Computed values

cadmium iodide (CdI3) [C2] was studied in r²SCAN+rVV10, where its pressure derivative of the band gap equals -140 meV/GPa, its computed band gap volume deformation potential equals 1.33 eV, its computed rate of change of the minimum vertical gap with the natural logarithm of volume equals 2.40 eV and its hydrostatic bulk modulus equals 9.5 GPa.
magnesium manganese oxide (MgMn2O4) [Imma] was studied in r²SCAN+U, where its pressure derivative of the band gap equals 2.2 meV/GPa, its computed band gap volume deformation potential equals -0.36 eV, its computed rate of change of the minimum vertical gap with the natural logarithm of volume equals -1.17 eV, its volume dependence of the magnetic moment, ∂ln m/∂ln V equals 0.30 and its hydrostatic bulk modulus equals 162 GPa. Experimentally, MgMn2O4 (tetragonal spinel, I41/amd) has a bulk modulus of 156 GPa (high-pressure synchrotron powder XRD).
C9H12OS5 [P-1] was studied in r²SCAN+rVV10, where its pressure derivative of the band gap equals -164 meV/GPa, its computed band gap volume deformation potential equals 1.93 eV, its computed rate of change of the minimum vertical gap with the natural logarithm of volume equals 1.41 eV and its hydrostatic bulk modulus equals 11.8 GPa.
Within r²SCAN+U, copper nickel fluoride (CuNiF4) [Cmmm] is found to have a pressure derivative of the band gap of -1.0 meV/GPa, a computed band gap volume deformation potential of 0.12 eV, a computed rate of change of the minimum vertical gap with the natural logarithm of volume of 0.11 eV, a volume dependence of the magnetic moment, ∂ln m/∂ln V of 0.06 and a hydrostatic bulk modulus of 127 GPa.